Calculated properties

crystal	space group	case	method	result	measured
helvine (Be3Mn4Si3O12S)	-	-	BEEF-vdW	local spin moment on Mn 4.03 Bohr magnetons	-
manganese aluminate spinel	-	-	RPBE	local spin moment on Mn 3.92 Bohr magnetons	ordered moment 3.58 μB (spinel, for Mn, 4.2 K, tetrahedral site, inversion 0.042, not corrected for inversion, neutron diffraction)
Mn2Mo3O8	P63mc, no. 186	-	r2SCAN+U	local spin moment on Mn 4.17 Bohr magnetons; local spin moment on Mo 0.03 Bohr magnetons	ordered moment 4.3 μB (for Mn, 4.2 K, neutron powder diffraction)
MnPS3	C2/m	-	optB86b-vdW	local spin moment on Mn 4.14 Bohr magnetons	ordered moment 4.43 μB (for Mn, by neutron diffraction)
lithium manganese phosphate	Pnma, no. 62	-	HSE06	local spin moment on Mn 4.25 Bohr magnetons	ordered moment 4.29 μB (olivine, for Mn)
cubic elpasolite Cs2KMnF6	-	-	r2SCAN+U	local spin moment on Mn 3.31 Bohr magnetons	-
manganese distannide	I4/mcm, no. 140	-	LDA	local spin moment on Mn 1.94 Bohr magnetons	ordered moment 2.33 μB (for Mn)
pyrite-type MnSe2	Pa-3	on the r2SCAN structure	PBEsol with its own U and V	local spin moment on Mn 4.51 Bohr magnetons	ordered moment 5 μB (pyrite, for Mn)
ScMn2 Laves phase	-	-	RPBE	local spin moment on Mn 2.13 Bohr magnetons	-
yttrium manganite	P63cm, no. 185	-	revPBE+D3	local spin moment on Mn 3.06 Bohr magnetons	ordered moment 3 μB (hexagonal P6_3cm, for Mn, approximate value, below Neel temperature, neutron diffraction)
Na2MnGe2Se6	I4/mcm, no. 140	-	AM05	local spin moment on Mn 4.08 Bohr magnetons	-
Pb2MnO4	P-421c, no. 114	-	PBE+D3	local spin moment on Mn 2.33 Bohr magnetons	-